First-principles data

When rhombohedral zinc silicon nitride [R3m] is calculated with PBEsol on HSE06 bands + SOC, the hole drift mobility μp (⊥ c, T = 300 K) is 70.45 cm² V⁻¹ s⁻¹, the hole mobility along the c axis at room temperature is 11.68 cm² V⁻¹ s⁻¹, the average hole drift mobility in the plane of strain at room temperature is 41.06 cm² V⁻¹ s⁻¹ and the component of the hole mobility tensor normal to the strained plane at room temperature is 70.45 cm² V⁻¹ s⁻¹.

We ran DFT (PBEsol) on tetragonal TiAl2Ru3 [P4/mmm] and found that its compression modulus is 224 GPa.

We ran AM05 on TaRe2 [P-3m1] and found that its near-Fermi-level density of states (DOS, window half-width ≈ 0.2 eV) is 0.758 states/eV per atom, its avg. Fermi velocity vF is 6.250 10⁵ m/s, its direction-averaged ωp is 8.186 eV, its Drude plasma frequency for light polarized in the basal plane is 8.414 eV, its c-axis unscreened plasma energy is 7.711 eV and its (ρλ)_avg over directions is 5.754 10⁻¹⁶ Ω m².

When tetragonal AlScIn2N4 [I-4m2] is calculated with DFT (PBEsol), the volume per atom is 11.2 Å^3/atom.

We ran DFT (PBEsol) on L12 ScGa3 [Pm-3m] and found that its electronic mean free path at room temperature is 8.300 nm.

When zinc-blende gallium antimonide (biaxially strained by -1.2% in the (001) plane) is calculated with PBE+D3, the strain-induced change in total energy is 2.275 meV/atom and the ⟨σ∥⟩ (tension positive) is -0.995 GPa.

When cubic B4AsN3 [P-43m] is calculated with DFT (PBEsol), the direction-averaged hole mass mh (harmonic mean) is 0.377 m₀, the Voigt–Reuss–Hill shear modulus is 236.7 GPa, the polycrystalline Young's modulus (Hill) is 549.4 GPa, the maximum zone-centre phonon frequency ω_max of the modelled cell is 1139 1/cm, the formation energy referenced to the F-43m phases of BN and BAs is 671.8 meV/atom and the isotropic Poisson ratio (VRH) is 0.160.

We ran DFT (PBEsol) on cubic Laves phase CaIr2 and found that its compression modulus is 186 GPa.

When tetragonal B2NP [P-4m2] is calculated with GFN1-xTB (tight binding), the electron band mass is 0.63 m₀.

When rosiaite-type lead metaantimonate (biaxially strained by +1% in the (0001) plane) is calculated with PET-MAD-S 1.6 (machine-learned potential), the strain-induced change in total energy is 2.587 meV/atom and the ⟨σ∥⟩ (tension positive) is 2.720 GPa.

Experimentally, Sn (Fd-3m) has a = 6.46 Å (α) and a density of 5769 kg/m³ (α (grey tin), cubic). When α-tin [Fd-3m] is calculated with DFT (PBEsol), the unit-cell edge length a is 6.536 Å, the mass density is 5.649 g/cc, the ⟨dNN⟩ is 2.830 Å and the mean interatomic distance between tin and its 4 nearest neighbouring atoms is 2.830 Å.

Experiment gives unstrained Mg (P63/mmc) a resistivity of 4.39 μΩ cm (polycrystal, 293 K, handbook value). When hcp magnesium [P63/mmc] (biaxially strained by +1.5% in the (10-10) plane) is calculated with DFT (PBEsol), the room-temperature resistivity is 3.9 uOhm cm.

We ran DFT (PBEsol) on trigonal AgCuSn2 [P-3m1] and found that its lowest q = 0 optical phonon frequency ν_opt (minus sign if imaginary) is 97.83 1/cm, its basal-plane resistivity due to electron-phonon scattering at room temperature is 6.991 uOhm cm, its e-ph resistivity at room temperature (I ∥ c) is 11.11 uOhm cm, its electron-phonon coupling parameter is 0.388 and its electronic mean free path at room temperature is 13.19 nm.

We ran DFT (PBEsol) on trigonal GaAl2PN2 [P3m1] and found that its volume per atom is 13.6 Å^3/atom.

When rhombohedral NaPCO [R3m] is calculated with PBE0@PBE, the computed lowest direct bandgap is 4.919 eV.

We ran r2SCAN meta-GGA on rhombohedral TiTaSi2 [R-3m] and found that its Debye temperature from elastic wave velocities is 358.4 K.